Calculated properties

Calculations on Cs₂CuTlF₆ (space group Fm-3m) with r2SCAN meta-GGA yield a net magnetic moment of 0.20 μB/atom.
With DFT (PBEsol), we obtain for FeCo₃Ni₃ (space group P6₃/m) (under biaxial strain of -3.6% in the (0001) plane, other dimensions fixed) a net magnetic moment of 1.30 μB/atom.
Calculations on NpTe (neptunium monotelluride) (space group Fm-3m) with DFT-LDA yield a net magnetic moment of 2.19 μB/atom.
Calculations on CrMnAs₂ (space group Pmn2₁) (under biaxial strain of +1% in the (100) plane, other dimensions fixed) with HSEsol (remark: doubtful: it relaxed to a cell whose proportions differ from the given one's by over 8%) yield a net magnetic moment of 1.75 μB/atom.
Calculations on AcFeO₆Cl (space group P312) with rSCAN yield a net magnetic moment of 0.22 μB/atom.
With DFT (PBEsol), we obtain for VMnIrCo (space group Pmmm) a net magnetic moment of 0.32 μB/atom.
With HSE06 hybrid DFT, we obtain for SnVMoS₆ (space group P3m1) (3 GPa) a net magnetic moment of 0.12 μB/atom.
With vdW-DF-C09, we obtain for NiAgB₂Cl₈ (space group P-3m1) a net magnetic moment of 0.08 μB/atom.
With r2SCAN meta-GGA, we obtain for Mn₄Co₅ (space group I4/mmm) (ε = +3.6% along [100], all other strain components zero) a net magnetic moment of 2.57 μB/atom.
With r2SCAN meta-GGA, we obtain for In2MnZnF6 (space group Fm-3m) a net magnetic moment of 0.50 μB/atom.
Calculations on TiOsFeAl (space group F-43m) with AM05+SOC yield a net magnetic moment of 0.19 μB/atom.
Calculations on RbCrS₂ (space group C2/c) with r2SCAN meta-GGA yield a net magnetic moment of 0.00 μB/atom.
Calculations on CuBi₂O₆ (space group C2) with HSE06 hybrid DFT yield a net magnetic moment of 0.11 μB/atom.
With HLE17, we obtain for Sr₂FeNbO₆ (strontium iron niobate) (space group Fm-3m) a net magnetic moment of 0.50 μB/atom.
Calculations on Ti₇In₄ (space group R-3m) (ε = +1% along [0001], all other strain components zero) with BEEF-vdW (remark: doubtful) yield a net magnetic moment of 0.16 μB/atom.
Calculations on SrInVF₆ (space group P312) (in the unit cell of CaInVF₆) with DFT (PBEsol) yield a net magnetic moment of 0.22 μB/atom.
Calculations on FeZn6Ga6 (space group C2/m) with v2-sregTM yield a net magnetic moment of 0.09 μB/atom.
Calculations on GdScSi (space group I4/mmm) (+3% (001) biaxial strain) with r2SCAN meta-GGA yield a net magnetic moment of 2.69 μB/atom.
With MS-PBEl, we obtain for RbCo2Se2 (space group I4/mmm) (on the lattice of CsCo2Se2) (remark: doubtful: it relaxed to a cell whose proportions differ from the given one's by over 8%) a net magnetic moment of 0.97 μB/atom.
Calculations on Mn₂NiGe (space group P4/mmm) with DFT (PBEsol) yield a net magnetic moment of 1.17 μB/atom.
Calculations on C14H22CuN4 (space group P-1) (at 0.5 GPa) with DFT-LDA yield a net magnetic moment of 0.02 μB/atom.
With DFT (PBEsol), we obtain for MnAu₂Sn (space group Fm-3m) (ε = +1.5% along [111], all other strain components zero) a net magnetic moment of 1.04 μB/atom.
With DFT (PBEsol), we obtain for FeCo₂Pd₅ (space group Cmmm) a net magnetic moment of 1.06 μB/atom.
With DFT (PBEsol), we obtain for Nb₅CrMn₄ (space group P4/mmm) (-4.5% (001) biaxial strain) a net magnetic moment of 0.00 μB/atom.
With DFT (PBEsol), we obtain for Ni6CuGe (space group P-6m2) (+3% uniaxial strain along [1-100]) a net magnetic moment of 0.18 μB/atom.
With HSE06 hybrid DFT, we obtain for Mn₂Rh₃Ge (space group P-3m1) (3 GPa) a net magnetic moment of 1.58 μB/atom.
Calculations on NbCoNiAl (space group F-43m) (-0.5% (001) biaxial strain) with revTPSS yield a net magnetic moment of 0.30 μB/atom.
With DFT-LDA, we obtain for Pb₂ZnReO₆ (space group I4/m) a net magnetic moment of 0.00 μB/atom.
With PBEsol+SOC, we obtain for Fe₃Sn₂ (space group R-3m) a net magnetic moment of 1.19 μB/atom. Experiment gives it a net moment of 1.26 μB/atom (roughly, at 5 K, by magnetometry, on a single crystal).
With HSE06 hybrid DFT, we obtain for VPt₃S₈ (space group C2/m) a net magnetic moment of 0.12 μB/atom.
With r2SCAN+rVV10, we obtain for MnPtP (space group P4/nmm) a net magnetic moment of 1.33 μB/atom.
With optB88-vdW, we obtain for Co₇NiGe₄ (space group C2/m) a net magnetic moment of 0.18 μB/atom.